[rVV10] C16 Zr2Ni (I4/mcm): site-resolved spin magnetic moment of Ni = 0.00 Bohr magnetons
[PBE+D3] ilmenite NiTiO₃ (R-3) (remark: D3 may have made this false): site-resolved spin magnetic moment of Ni = 1.49 Bohr magnetons [measured: ordered moment 2.2 μB (trigonal, for Ni, 4.2 K)]
[RPBE] hexagonal Ni₂P: site-resolved spin magnetic moment of Ni = 0.00 Bohr magnetons
[vdW-DF-cx] rutile NiF₂: site-resolved spin magnetic moment of Ni = 1.58 Bohr magnetons [measured: ordered moment 2 μB (rutile, for Ni)]
[RPBE] NiWO4 (P2/c): site-resolved spin magnetic moment of Ni = 1.54 Bohr magnetons [measured: ordered moment 2.25 μB (single crystal, for Ni, single-crystal neutron diffraction)]
[vdW-DF3-opt2] NiTa₂O₆ (P4₂/mnm): site-resolved spin magnetic moment of Ni = 1.52 Bohr magnetons [measured: ordered moment 1.93 μB (tri-rutile, for Ni, 2 K, neutron powder diffraction)]
[r2SCAN meta-GGA] CdCl2-type NiCl2 (R-3m): site-resolved spin magnetic moment of Ni = 1.60 Bohr magnetons [measured: ordered moment 2.11 μB (for Ni)]
[rev-vdW-DF2] NiAs-type NiS: site-resolved spin magnetic moment of Ni = 0.00 Bohr magnetons [measured: ordered moment 1.7 μB (nickel arsenide structure, for Ni, low-temperature antiferromagnetic phase)]